Simulation summary

[PBEsol] Fe2Co2PtNi (Amm2), +2.4% biaxial strain in the (010) plane, other dimensions held: magnetic moment = 1.63 μB per atom
[PBE] LiCuIn2S4 (I-4) (remark: without LO-TO splitting): highest zone-center phonon = 365 cm⁻¹
[PBEsol0] β-InSe (P63/mmc): calculated band gap = 1.60 eV; vs expt.: band gap = 1.28 eV
[r2SCAN] antiperovskite Fe3RhN, -0.5% biaxial strain in the (001) plane: density of states within about 0.2 eV of the Fermi level = 0.641 states/eV per atom, spin polarisation near the Fermi level = -76.29 %, largest spin moment on one atom = 2.926 μB
[PBEsol] NiCu (P4/nmm): formation energy = 0.02 eV per atom
[SevenNet-0 (machine-learned potential)] B19 MoIr (Pmma), +2% uniaxial strain along [010]: volume = 15.1 Å³ per atom; vs expt.: unstrained MoIr (Pmma): volume = 14.64 Å³/atom (diffraction)
[PBE0] InAlN2 (P3m1): calculated band gap = 2.55 eV; vs expt.: Al0.5In0.5N (alloy, wurtzite, P63mc): optical gap = 2.56 eV (film, sputtered on sapphire, degenerate n-type 10^20-10^21 cm-3, Burstein-Moss shifted)
[LDA] SrGeO3 (R32), at 20 GPa: hole mass (harmonic mean over directions) = 1.984 m_e
[MS2] 2H-SiC (P63mc): electron effective mass = 0.36 electron masses; vs expt.: SiC (α, wurtzite, P63mc): electron mass = 0.6 m_e
[LDA] CaCO3 (Pnma), -1.6% biaxial strain in the (001) plane: electron effective mass = 1.24 electron masses
[MACE-MPA-0+D3(BJ) (machine-learned potential)] ordered ZnS0.5Se0.5 (I212121): volume = 21.1 Å³ per atom
[PBEsol] TiCoCuAg (P4mm): density = 8.575 g/cm³, mean distance to the nearest neighbour = 2.517 Å, lattice constant a = 3.046 Å, lattice constant c = 5.808 Å, mean distance from the Ag site to its 13 nearest neighbours = 2.797 Å